crystal; space group; case; method; remark; result; lab value
MnFeP2S6; C2; sheet, 2 layers; rev-vdW-DF2; -; "density of states within about 0.2 eV of the Fermi energy 0.730 states/eV per atom; near-EF spin polarization -3.99 %; maximum site-projected spin moment 3.908 μ_B"; -
zinc-blende InSb; #216; -; PET-MAD-S 1.6 (machine-learned potential); -; volume 35.0 Å³ per atom; volume = 34.12 Å³/atom (diffraction)
HfO₂; -; (100) slab, around 10 angstroms thick, outermost oxygen swapped out for selenium; HSE06@PBE; -; ionization energy 6.15 eV; -
HfMgO₅Ti; #38; -; r²SCANh; -; calculated bandgap 4.38 eV; -
rock-salt SnTe; #225; (001)-oriented surface, 15.7 Å slab; PBE; -; CBM depth below vacuum 3.78 eV; SnTe (cubic, Fm-3m): electron affinity = 4.5 eV (298 K)
galena (PbS); -; (001)-oriented surface, 17.7 Å slab; PBEsol; -; "mean nearest-neighbour distance 2.786 Å; height difference between the highest and lowest nuclei in the film 14.62 Å; minimum nearest-neighbour distance 2.751 Å"; -
Janus SnSSe; P3m1; sheet, 2 layers; HSE06@PBE; doubtful; ionization energy 6.86 eV; -
GeNi₂Si; #31; (100)-oriented surface, 5.1 Å slab; PBE; -; electron work function 4.51 eV; -
HfZrO4; P21/m; (010) surface, 7.2 Å film; PBE; -; surface energy 0.92 J m⁻²; -
W2SeTe3; Pm; neutral H interstitial, 24-atom cell, from the pure elements; rev-vdW-DF2; doubtful: it includes the strain energy of another functional's geometry; ΔEf 0.73 eV; -
MoN₃W₂; #187; -; r2SCAN; -; "a-axis lattice constant 2.863 Å; cell parameter along the c axis 8.655 Å"; -
BiI₆Sb; -; 2D sheet; LDA; doubtful: the cell and its end members may not have kept one structure; mixing energy relative to isostructural BiI₃ and SbI₃ sheets 0.272 meV/atom; -
Br₆OsRb₂; #225; (111)-oriented surface, 6.0 Å slab; r2SCAN; -; "density of states within about 0.2 eV of the Fermi energy 0.487 states/eV per atom; near-EF spin polarization -100 %; maximum site-projected spin moment 1.252 μ_B"; -
MgPb₄S₆Sn; #10; (110)-oriented surface, 3.6 Å slab; PBEsol; -; ionization energy 3.88 eV; -
B1 OZn; -; (110)-oriented surface, 7.6 Å slab; PBEsol; -; surface energy 1.65 J m⁻²; -
NiY; -; (001) slab, around 11 angstroms thick, outermost nickel swapped out for chromium; r2SCAN; -; net spin moment 0.54 μB/atom; -
Co; #227; (111)-oriented surface, 5.6 Å slab; r²SCAN+rVV10; -; "density of states within about 0.2 eV of the Fermi energy 1.004 states/eV per atom; near-EF spin polarization -73.69 %; maximum site-projected spin moment 2.082 μ_B"; -
CoFe₂Mn; #74; -; MACE-MPA-0 (machine-learned potential); -; bulk modulus B0 162 GPa; -
Ge₂MgN₈Si₂Zn₃; #1; -; HSE06@PBE; -; calculated bandgap 4.13 eV; -
Br₄CdHg; #115; S at the Br position (next to 2 Hg), (001)-oriented, in-plane biaxial strain of +0.75%, 1 of 16 sites doped; PBE+D3(BJ); -; "net spin magnetic moment per cell 1 μ_B; maximum site-projected spin moment 0.450 μ_B"; -
MoNaO₂; #166; (112̄0)-oriented surface, 7.1 Å slab; r2SCAN; -; density of states within about 0.2 eV of the Fermi energy 0.186 states/eV per atom; -
AlAs₃GaIn; #1; Hg at the Al position (site 1 of 2), substituted fraction x = 1/4; MACE-MPA-0 (machine-learned potential); -; energy of substitution 1.33 eV; -
Ti; -; (0001) film, about 9 Å thick, with Ag for the outermost Ti; PBE; -; "mean nearest-neighbour distance 2.820 Å; vertical distance between the top and bottom atoms 6.837 Å; separation between a replacement atom and the closest atom in the rest of the thin film 2.879 Å"; -
CoCuAl2; -; (110) film, about 10 Å thick; PBEsol; -; electron work function 4.80 eV; -